DFT results

At the r2SCANh level, CaIn2O4 in Cmcm (+1.5% biaxial strain in the (100) plane) shows a theoretical min. direct gap of 3.165 eV, an E<sub>strained</sub> − E<sub>unstrained</sub> of 5.883 meV atom⁻¹ and an average in-plane stress (tensile positive) of 4.926 GPa. Measurements on unstrained CaIn2O4 (orthorhombic, Pnma) find a band gap of 3.88 eV (powder, diffuse reflectance).
According to AM05, Ti3Zn2Ga in P4/mmm has a density of electronic states g(E) within roughly 0.2 eV on either side of the Fermi level of 0.946 states/eV per atom.
According to r²SCAN, Sr<sub>2</sub>Ir<sub>2</sub>GaSn in #99 has a density of electronic states g(E) within roughly 0.2 eV on either side of the Fermi level of 0.506 states/eV per atom, a directionally averaged bare plasma frequency of 2.882 eV, an ab-plane unscreened plasma frequency of 2.973 eV, an unscreened plasma frequency along c of 2.690 eV, an orientation-averaged ρλ product of 23.78 10⁻¹⁶ Ω m² and a resistivity–mean free path product in the basal plane of 21.96 10⁻¹⁶ Ω m².
According to r2SCAN+rVV10, Ba<sub>3</sub>Sb<sub>2</sub>O<sub>8</sub> in #166 (+1.2% biaxial strain parallel to (0001)) has a theoretical E<sub>gap</sub> of 3.56 eV.